DFT results

formula, symmetry, case, method, remark, result, measured
Y₃AuZn₂, "P-3m1, #164", -, SOGGA, -, density of states within about 0.2 eV of the Fermi level 0.792 states/eV per atom, -
FeCo₄Mn, "P6/mmm, #191", uniaxial strain ε = +1.2% along [0001], PBEsol+SOC, doubtful, net moment 0.66 μB/atom, -
monoclinic wolframite ScNbO₄, -, "under uniaxial strain of +2% in the [001] direction, other dimensions fixed", DFT-HSE06, -, "theoretical smallest direct gap 5.075 eV; energy relative to the unstrained cell 4.508 meV/atom; uniaxial stress, positive in tension 6.200 GPa", "unstrained ScNbO4 (monoclinic wolframite-type, P2/c): band gap 4.8 eV (powder, UV-vis diffuse reflectance)"
AgBiO₃, "C2/m, #12", -, DFT-r2SCAN, -, theoretical band gap 0.00 eV, AgBiO3 (R-3): optical gap 0.8 eV (diffuse reflectance)
MgZnTe2, I-42d, +0.5% biaxial strain in the (110) plane, DFT-HSE06, without LO-TO splitting, top optical phonon 258 cm-1, -
BaAg₂Zn, "R-3m, #166", -, N12, -, density of states within about 0.2 eV of the Fermi level 0.539 states/eV per atom; mean Fermi velocity 5.907 10⁵ m/s, -
BGa₄P₄Sb, "R3m, #160", -, DFT (LDA), -, density of states within about 0.2 eV of the Fermi level 0.116 states/eV per atom, -
CaPdCu4, F-43m, -, DFT-HSE06, -, lowest optical phonon at the zone centre (negative if imaginary) 81.12 cm⁻¹, -
Ti₂PtCuAl₂, "P-6m2, #187", -, EAM (force field), -, lowest optical phonon at the zone centre (negative if imaginary) -50.84 cm⁻¹, -
SrMg₂InGe, "I4mm, #107", -, PET-OMAD-S (machine-learned potential), -, elastic constant C44 32.93 GPa; Poisson's ratio (Hill average) 0.232; longitudinal speed of sound in a polycrystal 4.234 km/s; transverse speed of sound in a polycrystal 2.501 km/s; elastic Debye temperature 282.4 K, -
HfPtHg, "P2₁/m, #11", -, r2SCAN+SOC, -, density of states within about 0.4 eV of the Fermi level 0.407 states/eV per atom, -
GaIn₂AlN₄, "Cmmm, #65", -, DFT-HSE06, -, theoretical smallest direct gap 1.845 eV, -
Ba₆NaCd₂In₃, "Immm, #71", (010) plane strained biaxially by +2%, PET-OMAD-S (machine-learned potential), -, "energy relative to the unstrained cell 1.984 meV/atom; mean in-plane stress, positive in tension 0.411 GPa", -
4H-SnS₂, "P6₃mc, #186", uniaxial strain ε = -3.6% along [11-20], r2SCAN+D3(BJ), -, volume 22.6 Å³/atom, -
Ba₂Pd₃Ga, "Pmm2, #25", with the lattice vectors of Ba₂Au₃Ga, DFT (LDA), -, density of states within about 0.2 eV of the Fermi level 0.466 states/eV per atom, -
TiV₂C₂, "C2/m, #12", -, HSE12s, -, theoretical band gap 0.00 eV, -